Experimentally, MgO (Fm-3m) has an electron affinity of 0.85 eV. At the HSE06@PBE level, the (001) surface plane of MgO (10.5 Å film) shows an electron affinity of 1.30 eV.
According to DFT-LDA, a (110) slab of GaAs (about 8 Å thick, with Sb for the outermost As) has an electron affinity of 4.19 eV.
According to PBE+D3(BJ), Al3In2Ga3N8 [P-4] has an electron effective mass of 0.18 m_e.
According to GGA-PBE, a N(O) center in ZrO2 [Ccce, no. 68] (under -3.6% of biaxial strain in the (110) plane, 1 in 16) has a lattice constant a of 4.939 Å, a lattice constant b of 5.204 Å, a lattice constant c of 5.090 Å, a mean distance from the doped site to its 10 nearest neighbours of 2.426 Å and a change in volume per atom of 0.562 %.
According to HSE, the (110) surface plane of Pb4CdTe5 [I4/m, no. 87] (21.2 Å film) has an electron affinity of 3.85 eV.
At the GGA-PBE level, TaP [P-6m2] shows a volume of 15.9 Å³/atom.
When Ba2CuWO6 (I4/m) is measured, the volume is 13.37 Å³/atom (diffraction). At the vdW-DF-cx level, Ba2CuWO6 [I4/m, no. 87] (remark: doubtful: it relaxed to a cell whose proportions differ from the given one's by over 8%) shows a volume of 13.3 Å³/atom.
According to GGA-PBE, a (001) slab of FeSb2 (about 8 Å thick, with Cr for the outermost Fe) has a mean distance to the nearest neighbour of 2.571 Å, a height between the outermost atoms of 6.992 Å and a distance from a replaced site to the nearest atom of the rest of the film of 2.680 Å.
According to GGA-PBEsol, an ultrathin sheet of Zr2TiSnS8 has a mean distance to the nearest neighbour of 2.486 Å, a height between the outermost atoms of 3.148 Å, a lattice constant a of 3.570 Å, a lattice constant b of 12.44 Å and a mean distance from Zr to its 6 nearest neighbours of 2.544 Å.
At the HSE level, HgZn2SeTe2 [Cm, no. 8] (under +4.5% of biaxial strain in the (10-10) plane (on the ordered crystal's own axes)) shows a calculated widest gap near the Fermi level of 0.602 eV and a calculated gap between filled and empty levels of 0.602 eV.
At the optB88-vdW level, the (11-20) surface plane of ferroelectric LiNbO3 [R3c, no. 161] (7.7 Å film) shows an ionization potential of 7.42 eV.
According to SevenNet-l3i5 (machine-learned potential), the (100) surface plane of D022-TiGa3 [I4/mmm, no. 139] (7.6 Å film) has a surface energy of 1.22 J/m2.
As measured, HgGa2S4 (I-4) has a band gap of 2.84 eV. According to GGA-PBE, defect chalcopyrite HgGa2S4 [I-4, no. 82] has a calculated widest gap near the Fermi level of 1.549 eV and a calculated gap between filled and empty levels of 1.549 eV.
Measurements on bulk MgTi2O5 (Cmcm) find a band gap of 3.6 eV (298 K). At the rev-vdW-DF2 level, the (001) surface plane of pseudobrookite-type MgTi2O5 (5.1 Å film) shows a calculated smallest direct gap of 3.037 eV.
According to RPBE, an In(Ge) center in BaTiGe [P4/nmm, no. 129] (under -1.6% of biaxial strain in the (001) plane, 12.5% In) has a density of states within about 0.4 eV of the Fermi level of 1.252 states/eV per atom.
At the GGA-PBEsol level, beta-Mg2P2O7 [C2/m, no. 12] shows a lattice constant a of 6.447 Å, a lattice constant b of 8.302 Å and a lattice constant c of 4.511 Å.
According to GGA-PBEsol, MgPtZn [Imma, no. 74] has a volume of 15.9 Å³/atom.
According to r²SCAN, CuAl2-type Ta2Ni [I4/mcm, no. 140] has a density of states within about 0.2 eV of the Fermi level of 0.884 states/eV per atom.
According to HSE03, a Bi(Mo) center (next to 2 S and 4 Se) in MoSSe [Cm, no. 8] (1 in 8) (remark: doubtful: the moment doesn't fit the electron count, so bands are partly filled on this k-mesh) has a net spin moment of the cell of 1.498 μB and a largest spin moment on one atom of 0.330 μB.
At the GGA-PBEsol level, an Al(Ga) (q = 0) center (next to 1 Al and 3 Se) in a sheet of Al5Ga3Te4Se4 (32-atom cell, from the pure elements) shows a formation energy of -0.13 eV.
According to GGA-PBEsol, monoclinic Li2ZrO3 [C2/c] has a mean electronic relative permittivity of 4.214 and a long-wavelength refractive index (mean over directions) of 2.053.
At the DFT-LDA level, Zr [Fm-3m, no. 225] shows a density of states within about 0.4 eV of the Fermi level of 1.424 states/eV per atom, a Drude plasma energy (mean over directions) of 6.920 eV and a resistivity times mean free path, ρλ (mean over directions) of 5.647 10⁻¹⁶ Ω m².
According to r²SCAN, a neutral Al vacancy (site 1 of 2) in Al4TaNb3O16 [Immm] (24-atom cell, from the pure elements) has a formation energy of 13.10 eV.
Experiment gives IrO2 (P42/mnm) a formation enthalpy of -240.16 kJ/mol (298 K). According to MACE-MPA-0 (machine-learned potential), rutile IrO2 has a formation energy of -0.94 eV/atom.
At the GGA-PBE level, the (11-20) surface plane of K2PtSi2 [P-3m1, no. 164] (8.6 Å film) shows an ionization potential of 3.58 eV.
According to PBE+D3(BJ), Ga4TeSe3 [P2/m, no. 10] (remark: doubtful) has an electron effective mass of 0.13 m_e.
At the HSE06@PBE level, a neutral Ga-on-Al antisite (site 2 of 2) in GaAl2InO6 [R3] (40-atom cell) shows a calculated widest gap near the Fermi level of 4.869 eV and a calculated gap between filled and empty levels of 4.869 eV.
According to DFT-LDA, the (001) surface plane of ScZn2 [I41/amd, no. 141] (11.8 Å film) (remark: doubtful: it includes the strain energy of another functional's geometry) has a surface energy of 1.17 J/m2.
At the GGA-PBEsol level, the (110) surface of NbRu2Al [P4/mmm] (4.4 Å film) shows a density of states within about 0.2 eV of the Fermi level of 0.978 states/eV per atom.
According to GGA-PBE, InGaPAs [I212121] has a highest zone-centre vibration of the computed cell of 324.3 cm⁻¹ and an energy of mixing from In2PAs and Ga2PAs in the P-4m2 structure of 9.253 meV/atom.
In experiments on SiO2 (Cc), the volume is 14.74 Å³/atom (diffraction). At the MACE-MPA-0 (machine-learned potential) level, SiO2 [Cc, no. 9] shows a volume of 15.8 Å³/atom.
At the GGA-PBEsol level, a (001) slab of Ta (about 10 Å thick) shows a work function of 3.87 eV.